Task: estimate the DFT-PBEsol result for BaCuGe [P-6m2].
Answer: ρph(300 K) in the ab plane 30.25 μΩ-cm, c-axis electron-phonon resistivity at 300 K 274.5 μΩ-cm, electron-phonon coupling constant λ 0.636 and conduction-electron mean free path at 300 K 4.510 nm

Q: What does hybrid DFT (HSE06) give for α-Li2O (+1.6% (110) biaxial strain)?
A: The calculated electronic band gap is 6.5 eV.
Experimentally, unstrained Li2O (Fm-3m) has an optical gap of 6.6 eV (optical absorption).

Q: What does N12 give for LiScSn2O6 [R3] (uniaxially strained by +2.4% along [0001])?
A: The E_strained − E_unstrained is 3.484 meV atom⁻¹ and the stress along the uniaxial loading direction (positive for tension) is 4.463 GPa.

Q: What does HSEsol give for B2 NiMn [Pm-3m] (uniaxially strained by -0.8% along [110])?
A: The volume is 12 Å³ per atom.
When unstrained NiMn (Pm-3m) is measured, the volume is 13.23 Å³/atom (diffraction).

Task: estimate the DFT (r2SCAN) result for Nb4InB2P [P-6m2].
Answer: unit-cell edge length a 3.303 angstrom, unit cell dimension c 13.04 angstrom, mass per unit volume 7.268 g/cm^3 and average nearest-neighbor distance 2.394 angstrom

Q: What does r2SCANh give for RbPt2Se3 [R-3m]?
A: The calculated smallest direct gap is 1.690 eV.

Task: estimate the r2SCAN+SOC result for Co4ZrTaSi4 [Cmmm] (+0.8% (001) biaxial strain).
Answer: near-Fermi-level density of states (DOS, window half-width ≈ 0.2 eV) 0.413 states/eV per atom, E_strained − E_unstrained 2.367 meV atom⁻¹ and avg. in-plane stress (+ = tension) 3.646 GPa

Task: estimate the DFT-PBEsol result for In6P4SbAs [Cm] (-3% biaxial strain in the (010) plane).
Answer: E_strained − E_unstrained 17.63 meV atom⁻¹ and avg. in-plane stress (+ = tension) -3.470 GPa

Q: What does r2SCAN+SOC give for HfNb3C2P2 [P3m1]?
A: The near-Fermi-level density of states (DOS, window half-width ≈ 0.2 eV) is 0.243 states/eV per atom.

Task: estimate the DFT-PBEsol result for LaSc2InN [P4/mmm].
Answer: volume 20 Å³ per atom

Q: What does DFT (r2SCAN) give for WHfSi2 [Imm2]?
A: The near-Fermi-level density of states (DOS, window half-width ≈ 0.2 eV) is 0.367 states/eV per atom, the mean Fermi velocity ⟨vF⟩ is 5.230 10⁵ m/s, the polarization-averaged intraband plasma energy is 4.304 eV and the ρ0λ averaged over transport directions is 15.91 10⁻¹⁶ Ω m².

Task: estimate the r2SCAN+rVV10 result for Sn2SSe2Te [P3m1].
Answer: volume 27 Å³ per atom